Computed values

Compound; Symmetry; Case; Method; Remark; Result; observed
BaGe; Cmcm, no. 63; -; DFT (PBEsol); -; "density of states within about 0.2 eV of the Fermi energy 0.330 states/eV per atom; shear modulus (VRH average) 18.47 GPa; E_VRH 46.79 GPa; Voigt-Reuss-Hill Poisson ratio ν_VRH 0.267; longitudinal wave velocity of the polycrystalline aggregate 3.248 km s⁻¹; polycrystalline shear wave velocity 1.833 km s⁻¹"; -
AlB2-type ScB₂; -; -; DFT (PBEsol); -; "density of states within about 0.2 eV of the Fermi energy 0.306 states/eV per atom; mean Fermi speed 6.087 10⁵ m/s; shear modulus (VRH average) 204.5 GPa; E_VRH 457.8 GPa; C11 516.2 GPa; C12 48.36 GPa"; Young's modulus = 480 GPa (experiment quoted from Levchenko et al.)
C15 HfZn₂; -; +1.6% biaxial strain in the (001) plane; DFT (PBEsol); -; "density of states within about 0.2 eV of the Fermi energy 1.126 states/eV per atom; free-carrier plasma energy averaged over all directions 3.920 eV; intraband plasma frequency ωp (E ∥ ab) 4.080 eV; ħω_p,c 3.579 eV; directionally averaged resistivity–mean free path product 9.478 10⁻¹⁶ Ω m²; basal-plane resistivity scaling figure of merit (ρ0λ) 8.600 10⁻¹⁶ Ω m²"; -
antiperovskite CdCNi₃; -; -; DFT (PBEsol); -; "density of states within about 0.2 eV of the Fermi energy 0.816 states/eV per atom; free-carrier plasma energy averaged over all directions 3.444 eV; directionally averaged resistivity–mean free path product 11.62 10⁻¹⁶ Ω m²"; -
LaAuGe; P6₃mc, no. 186; at 1.5 GPa; DFT-LDA; doubtful; density of states within about 0.2 eV of the Fermi energy 0.280 states/eV per atom; -
anti-rutile Ti₂N; -; +3.6% biaxial strain in the (001) plane, other dimensions held; DFT (PBE); -; "density of states within about 0.2 eV of the Fermi energy 0.526 states/eV per atom; strain energy per atom 43.66 meV per atom; average in-plane normal stress (+ tensile, − compressive) 14.43 GPa"; -
MgCNi₃; Pm3̄m, no. 221; at 12 GPa; DFT (PBE); -; density of states within about 0.2 eV of the Fermi energy 0.870 states/eV per atom; -
CaF2-type PtGa₂; -; -; DFT (PBE); -; "density of states within about 0.2 eV of the Fermi energy 0.428 states/eV per atom; mean Fermi speed 9.594 10⁵ m/s"; -
Sc₃AgN; Pm3̄m, no. 221; -; DFT (PBEsol); -; "density of states within about 0.2 eV of the Fermi energy 1.452 states/eV per atom; shear modulus (VRH average) 42.31 GPa; E_VRH 113.0 GPa; C11 153.6 GPa; C12 95.14 GPa; C44 54.22 GPa"; -
rock-salt LaTe; Fm3̄m, no. 225; -; PBEsol+SOC; -; "density of states within about 0.2 eV of the Fermi energy 0.675 states/eV per atom; mean Fermi speed 6.494 10⁵ m/s"; -
A15 Nb3Ga; Pm-3n; -; r²SCAN+SOC; -; density of states within about 0.2 eV of the Fermi energy 1.365 states/eV per atom; -
Nb; Im3̄m, no. 229; -; RPBE; -; "density of states within about 0.2 eV of the Fermi energy 1.571 states/eV per atom; mean Fermi speed 5.418 10⁵ m/s"; -
hcp Re; P6₃/mmc, no. 194; -; DFT (PBEsol); -; "density of states within about 0.2 eV of the Fermi energy 0.783 states/eV per atom; free-carrier plasma energy averaged over all directions 7.729 eV; intraband plasma frequency ωp (E ∥ ab) 7.099 eV; ħω_p,c 8.854 eV; directionally averaged resistivity–mean free path product 5.811 10⁻¹⁶ Ω m²; basal-plane resistivity scaling figure of merit (ρ0λ) 6.844 10⁻¹⁶ Ω m²"; -
Pd2AuAgSn; P3m1; -; DFT (PBE); -; density of states within about 0.2 eV of the Fermi energy 0.402 states/eV per atom; -
fluorite-type TiH₂; -; -; r2SCAN meta-GGA; -; "density of states within about 0.2 eV of the Fermi energy 0.554 states/eV per atom; mean Fermi speed 1.958 10⁵ m/s; free-carrier plasma energy averaged over all directions 2.953 eV; directionally averaged resistivity–mean free path product 10.77 10⁻¹⁶ Ω m²"; -
NbMo; Cmme; -; DFT (PBEsol); -; "density of states within about 0.2 eV of the Fermi energy 0.638 states/eV per atom; mean Fermi speed 6.544 10⁵ m/s; shear modulus (VRH average) 87.34 GPa; E_VRH 232.2 GPa; free-carrier plasma energy averaged over all directions 7.608 eV; directionally averaged resistivity–mean free path product 6.814 10⁻¹⁶ Ω m²"; -
WB₂; R3̄m, no. 166; -; DFT (PBEsol); -; "density of states within about 0.2 eV of the Fermi energy 0.299 states/eV per atom; free-carrier plasma energy averaged over all directions 6.740 eV; intraband plasma frequency ωp (E ∥ ab) 6.066 eV; ħω_p,c 7.917 eV; directionally averaged resistivity–mean free path product 8.161 10⁻¹⁶ Ω m²; basal-plane resistivity scaling figure of merit (ρ0λ) 9.442 10⁻¹⁶ Ω m²"; -
LiPd₂Sn; Fm3̄m, no. 225; -; DFT-LDA; -; "density of states within about 0.2 eV of the Fermi energy 0.387 states/eV per atom; mean Fermi speed 8.825 10⁵ m/s; shear modulus (VRH average) 24.10 GPa; E_VRH 68.34 GPa; C11 143.1 GPa; C12 136.2 GPa"; -
TiGa; Pm3̄m, no. 221; -; DFT (PBEsol); -; "density of states within about 0.2 eV of the Fermi energy 1.356 states/eV per atom; mean Fermi speed 2.621 10⁵ m/s; free-carrier plasma energy averaged over all directions 4.807 eV; directionally averaged resistivity–mean free path product 7.546 10⁻¹⁶ Ω m²"; -
Al₃Ag; P4/mmm, no. 123; on the lattice of Ru3Ag; DFT (PBE); -; "density of states within about 0.2 eV of the Fermi energy 0.291 states/eV per atom; mean Fermi speed 10.82 10⁵ m/s"; -
ReC₂; P6₃/mmc, no. 194; on the lattice of ReB2; r2SCAN meta-GGA; -; density of states within about 0.2 eV of the Fermi energy 0.574 states/eV per atom; -
B2 MgAg; Pm-3m; -; DFT (PBEsol); -; "density of states within about 0.2 eV of the Fermi energy 0.280 states/eV per atom; mean Fermi speed 12.71 10⁵ m/s; free-carrier plasma energy averaged over all directions 8.504 eV; directionally averaged resistivity–mean free path product 9.107 10⁻¹⁶ Ω m²"; -
SnGe; F-43m; -1.5% biaxial strain in the (001) plane; WC; -; "density of states within about 0.2 eV of the Fermi energy 0.045 states/eV per atom; strain energy per atom 3.547 meV per atom; average in-plane normal stress (+ tensile, − compressive) -1.330 GPa"; -
antiperovskite Sc3InN; Pm-3m; -; DFT (PBEsol); -; "density of states within about 0.2 eV of the Fermi energy 0.460 states/eV per atom; shear modulus (VRH average) 88.97 GPa; E_VRH 212.2 GPa; C11 234.3 GPa; C12 55.45 GPa; C44 88.66 GPa"; -
InGaSbP₃; P3m1, no. 156; -; r2SCAN meta-GGA; -; density of states within about 0.2 eV of the Fermi energy 0.149 states/eV per atom; -
C54 TiSi₂; -; at 4 GPa; WC; -; density of states within about 0.2 eV of the Fermi energy 0.360 states/eV per atom; -
rutile IrO₂; -; -; DFT-LDA; -; density of states within about 0.2 eV of the Fermi energy 0.455 states/eV per atom; -
B1 ZrN; -; +1% uniaxial strain along [110]; vdW-DF-cx; -; "density of states within about 0.2 eV of the Fermi energy 0.328 states/eV per atom; mean Fermi speed 10.23 10⁵ m/s; free-carrier plasma energy averaged over all directions 8.840 eV; directionally averaged resistivity–mean free path product 6.617 10⁻¹⁶ Ω m²"; ZrN (Fm-3m): plasma energy = 7.35 eV (film, 295 K, Drude-Lorentz fit to published optical spectra)
Li₃In₂; R3̄m, no. 166; -; revPBE; -; density of states within about 0.2 eV of the Fermi energy 0.208 states/eV per atom; -
Zr₂Ni; I4/mcm, no. 140; -; r2SCAN meta-GGA; -; "density of states within about 0.2 eV of the Fermi energy 0.933 states/eV per atom; free-carrier plasma energy averaged over all directions 3.070 eV; intraband plasma frequency ωp (E ∥ ab) 3.280 eV; ħω_p,c 2.600 eV; directionally averaged resistivity–mean free path product 14.47 10⁻¹⁶ Ω m²; basal-plane resistivity scaling figure of merit (ρ0λ) 13.35 10⁻¹⁶ Ω m²"; -
NaIn₂; P6₃/mmc, no. 194; -; DFT (PBEsol); -; "density of states within about 0.2 eV of the Fermi energy 0.324 states/eV per atom; shear modulus (VRH average) 11.69 GPa; E_VRH 30.80 GPa; C11 64.12 GPa; C12 22.74 GPa; C13 21.67 GPa"; -
AlIrAgCu; P3m1, no. 156; -; optB88-vdW; -; "density of states within about 0.2 eV of the Fermi energy 0.417 states/eV per atom; mean Fermi speed 6.606 10⁵ m/s"; -